Calculated properties

Calculations on Se substituting for N (next to 4 Hf and 2 Zr) in HfZrN2 [P4/mmm] (1 in 16) with DFT-PBEsol yield a D(E) averaged from about 0.4 eV below to about 0.4 eV above E_F of 0.307 states/eV per atom. With r2SCAN+D3(BJ), we obtain for a 2D sheet of portlandite (CaH2O2) (3 monolayers) a cleaving energy of 0.53 J/m². With PET-OMAD-S (machine-learned potential), we obtain for a (110) slab of Hf3TiCN3 [P4mm, #99] (thickness t = 11.3 Å) a surface energy per unit area of 1.50 J/m². With r2SCAN+D4, we obtain for As at the Te position (AsTe) in cinnabar HgTe (substitution level 1/12) (remark: doubtful: it includes the strain energy of another functional's geometry) a substitutional energy of 0.98 eV. Calculations on a (110) slab of L10 NiCu [P4/mmm, #123] (thickness t = 7.0 Å) with WC yield a D(E) averaged from about 0.2 eV below to about 0.2 eV above E_F of 1.691 states/eV per atom. With PBE+D3(BJ), we obtain for Zn3Cd2HgS6 [P1, #1] (remark: doubtful: it includes the strain energy of another functional's geometry) an enthalpy of formation of -0.71 eV per atom. With DFT-PBE, we obtain for a (11-20) slab of In3Al2P5 [R3m, #160] (thickness t = 8.1 Å) an ionization energy of 5.35 eV. With WC, we obtain for N at the O position (NO) (site 5 of 6) in CaFe2Si4O12 [C2, #5] (substitution level 1/24) (remark: not the ground state; doubtful: it includes the strain energy of another functional's geometry) a substitutional energy of 3.73 eV. Calculations on Pb at the Sb position (PbSb) (6-fold site) in a sheet of Bi2Sb2S3Te3 (substitution level 1/4) with HSE03 yield a computed widest band gap in the vicinity of the Fermi level of 1.212 eV, a computed E_gap (HOMO-LUMO) of 0.000 eV and a maximum spin magnetic moment on a single atom of 0.081 μ_B. Calculations on a neutral Al vacancy (site 1 of 3) in Al6P5N [P31m] (36-atom cell, from the pure elements) with DFT-PBEsol (remark: doubtful: it includes the strain energy of another functional's geometry) yield an energy of formation of 4.58 eV. Calculations on a (110) slab of OsRuB4 [Pmm2, #25] (thickness t = 12.2 Å) with DFT-r2SCAN yield a surface energy per unit area of 2.16 J/m². With PET-OMat-S (machine-learned potential), we obtain for In [I4/mmm, #139] an average volume per atom of 27.5 Å³/atom. When it is measured, the volume is 26.14 Å³/atom (diffraction). Calculations on a 2D sheet of I-Cu2WS4 [I-42m, #121] (2 monolayers) with DFT (LDA) yield a cleaving energy of 0.33 J/m². Calculations on a (11-20) slab of AlBN2 [P3m1, #156] (thickness t = 5.7 Å) with DFT-PBE yield an ionization energy of 5.06 eV. Calculations on Br substituting for S (site 3 of 4) in ZrTiSe2S2 [P3m1] (1 in 12) with PBE+D3(BJ) yield a unit-cell parameter a of 3.555 angstrom, a lattice constant c of 23.40 angstrom, a mean distance between the dopant and its 3 nearest neighbours of 2.787 angstrom and a volumetric strain based on volume per atom of 1.069 %. With optB88-vdW, we obtain for a (001) slab of Ruddlesden-Popper Ba2PbO4 (thickness t = 6.6 Å) a CBM depth below vacuum of 1.75 eV. With PET-OMat-S (machine-learned potential), we obtain for a (100) slab of Co2ZrSi2 [I4/mmm, #139] (thickness t = 5.6 Å) a surface energy per unit area of 2.42 J/m². With rSCAN, we obtain for NbW3Si3Ge [Pmm2] a D(E) averaged from about 0.4 eV below to about 0.4 eV above E_F of 0.559 states/eV per atom. Calculations on the (11-20) surface of CaHCl [P63/mmc] (3.8 Å film) with PW91 yield a computed E_g of 3.11 eV. Calculations on a (100) slab of SnSiO4 [I-4, #82] (thickness t = 8.0 Å) with DFT-PBEsol yield a surface energy per unit area of 0.39 J/m². Calculations on a (11-20) slab of InGaAsSb [R3m, #160] (thickness t = 4.3 Å) with DFT-PBE (remark: doubtful: it includes the strain energy of another functional's geometry) yield a surface energy per unit area of 0.22 J/m². With MACE-MPA-0 (machine-learned potential), we obtain for Nb2Cr2CN [P21/m, #11] a lowest optical phonon frequency at Γ (imaginary shown as negative) of 132.7 1/cm. With DFT-PBEsol, we obtain for Zn3HgS4 [P-43m, #215] a mixing enthalpy with respect to F-43m ZnS and F-43m HgS of 16.88 meV atom⁻¹. Calculations on a (11-20) slab of GaAl2PAs2 [P3m1, #156] (thickness t = 5.9 Å) with DFT (LDA) (remark: doubtful: it includes the strain energy of another functional's geometry) yield a surface energy per unit area of 0.97 J/m².